With r2SCAN+rVV10, we obtain for BiSb3Te6 (space group R3m) a V/N of 33.4 Å3/atom.
With r2SCAN+U, we obtain for KLaBiFeO6 (space group C2/c) a largest atomic magnetic moment of 3.93 μB, a magnetization of 0.00 T and an energy by which FM order is favored over the best competing order of -90 meV per magnetic atom.
Calculations on LiNiF4 (space group Cmc21) with r2SCAN+U yield a largest atomic magnetic moment of 0.92 μB, a magnetization of 0.00 T and an energy by which FM order is favored over the best competing order of -5.7 meV per magnetic atom.
Calculations on UVN3 (space group Pnma) with PBE yield a magnetic moment of 0.00 μB per atom.
Calculations on Ca5(BO3)3F (space group Cm) with PBE yield a mass per unit volume of 2.82 g/cm^3, a formation energy ΔEcp relative to the most competing phases of -13 meV/atom and a cohesive energy Ec of 6.20 eV atom⁻¹.
Experiment gives Na2ZrSi2O7 (P-1) a volume of 12.61 Å³/atom (diffraction). With r2SCAN, we obtain for parakeldyshite (Na2ZrSi2O7) (space group P-1) a V/N of 12.4 Å3/atom.
Calculations on LaAgOSe (space group P4/nmm) with r2SCAN yield a mass per unit volume of 7.07 g/cm^3, a formation energy ΔEcp relative to the most competing phases of -46 meV/atom and a cohesive energy Ec of 5.26 eV atom⁻¹.
With r2SCAN+U+rVV10, we obtain for CoWCl5 (space group C2221) a V/N of 24.1 Å3/atom.
With r2SCAN, we obtain for Mg3Ni5Ga2H3 (space group Pmmm) a ΔEf of -0.26 eV atom⁻¹.
With r2SCAN+U, we obtain for BaNiTeO6 (space group P312) (element: Li) an avg. E_bind of interstitial Li of 3.68 eV atom⁻¹, an average Li insertion potential vs. Li metal of 3.68 V, a relative volume change on filling with lithium of 6.8 %, a decomposition energy after filling with lithium (negative if stable) of 13 meV/atom and a mean potential for lithium intercalation of 3.68 V.
With r2SCAN+rVV10, we obtain for TiPO3F3 (space group P-1) (no spin) a mass per unit volume of 2.88 g/cm^3 and a cohesive energy Ec of 5.52 eV atom⁻¹.
With r2SCAN, we obtain for K3NCl6 (space group P3) a mass per unit volume of 1.49 g/cm^3, a formation energy ΔEcp relative to the most competing phases of 68 meV/atom and a cohesive energy Ec of 2.84 eV atom⁻¹.
Calculations on Bi2Cu7S7 (space group Cm) with r2SCAN yield a magnetic moment of 0.00 μB per atom.
Calculations on Cs2HgNi2S4 (space group Fmmm) with r2SCAN yield a mass per unit volume of 4.81 g/cm^3, a formation energy ΔEcp relative to the most competing phases of 140 meV/atom and a cohesive energy Ec of 3.25 eV atom⁻¹.
Calculations on Cr2TiO6 (space group P42/mnm) with PBE yield a shear elastic modulus of 109 GPa and a tensile modulus of 281 GPa.
Experimentally, BiCuP2Se6 (P-31c) has a band gap of 1.2 eV (powder, 295 K, diffuse reflectance). Calculations on BiCuP2Se6 (space group P-31c) with HSE06 yield a calculated electronic band gap of 1.69 eV.